Computed values

At the r2SCAN meta-GGA level, Ba4CuN3 in No. 14 shows a formation energy per atom of -0.5 eV/atom.

According to r²SCAN+rVV10, S3SbSc in No. 161 has a formation energy per atom of -1.2 eV/atom.

At the r²SCAN+rVV10 level, WSe5 in P-1 shows a formation energy per atom of -0.3 eV/atom.

At the r²SCAN+rVV10 level, cubic BaSi2 shows a formation energy per atom of -0.5 eV/atom. Experimentally, BaSi2 (Pnma) has a formation enthalpy of -140 kJ/mol (powder, Knudsen effusion vapour pressures).

At the r²SCAN+rVV10 level, In2PtSe5 in No. 141 shows a formation energy per atom of -0.6 eV/atom.

According to HSE06 hybrid DFT, Sc4V2O9 in P-3c1 has a formation energy per atom of -3.4 eV/atom.

At the r²SCAN+rVV10 level, PbSe3Ti in No. 62 shows a formation energy per atom of -1.0 eV/atom.

According to r2SCAN meta-GGA, CaF2P2Pt3 in No. 12 has a formation energy per atom of -1.7 eV/atom.

According to r2SCAN meta-GGA, HfO4Zn2 in No. 61 has a formation energy per atom of -2.5 eV/atom.

At the r²SCAN+rVV10 level, Sc3AsSe6 in C2/c shows a formation energy per atom of -1.5 eV/atom.

At the r2SCAN meta-GGA level, AlInO4Sr in No. 91 shows a formation energy per atom of -2.5 eV/atom.

According to r2SCAN meta-GGA, Cu5Si3 in No. 140 has a formation energy per atom of 0.2 eV/atom.

At the r2SCAN meta-GGA level, Y2CuO4 in I4/mmm shows a formation energy per atom of -3.0 eV/atom.

At the HSE06+D3 level, FeS6Sc2Ta in No. 162 shows a formation energy per atom of -1.6 eV/atom.

According to r2SCAN meta-GGA, K2CaZr(C2O4)4·8H2O in I-4 has a formation energy per atom of -1.5 eV/atom.

According to r2SCAN meta-GGA, Ba2Al2Se5 in C2/c has a formation energy per atom of -1.7 eV/atom.

At the r2SCAN meta-GGA level, GeW2 in No. 123 shows a formation energy per atom of 0.1 eV/atom.

According to r2SCAN meta-GGA, FO4Sr2V in No. 15 has a formation energy per atom of -3.3 eV/atom.

According to r2SCAN meta-GGA, CCaNi in No. 11 (no spin) has a formation energy per atom of -0.1 eV/atom.

According to r²SCAN+U, CoMgNi3O6 in No. 5 has a formation energy per atom of -1.4 eV/atom.

According to r2SCAN meta-GGA, NbO3Rb in No. 227 has a formation energy per atom of -2.7 eV/atom.

At the r2SCAN meta-GGA level, GeNbO4 in No. 166 shows a formation energy per atom of -2.0 eV/atom.

At the HSE06+D3 level, PtGa2SiS6 in P42/m shows a formation energy per atom of -0.7 eV/atom.

At the r²SCAN+rVV10 level, Co3NiS4 in No. 160 shows a formation energy per atom of -0.4 eV/atom.

At the r²SCAN+rVV10 level, patrónite (S4V) shows a formation energy per atom of -0.7 eV/atom.

At the r2SCAN meta-GGA level, rocksalt ClRb (no spin) shows a formation energy per atom of -2.2 eV/atom. When ClRb (B1, Fm-3m) is measured, the formation enthalpy is -435.4 kJ/mol, or -2.256 eV/atom (298.15 K).

At the r2SCAN meta-GGA level, Mg2ScSi2 in No. 127 shows a formation energy per atom of -0.3 eV/atom.

According to r²SCAN+rVV10, V3PdSb3 in P21 has a formation energy per atom of -0.3 eV/atom.

According to r²SCAN+U, AlFeMo2Na2O10 in No. 1 has a formation energy per atom of -2.2 eV/atom.

At the r2SCAN meta-GGA level, Cu2PtGe in P4/mmm (no spin) shows a formation energy per atom of -0.1 eV/atom.

At the r²SCAN+rVV10 level, BiCGaO5 in No. 14 shows a formation energy per atom of -1.7 eV/atom.

According to r²SCAN+U, FeGaNiO5Zn in No. 156 has a formation energy per atom of -1.6 eV/atom.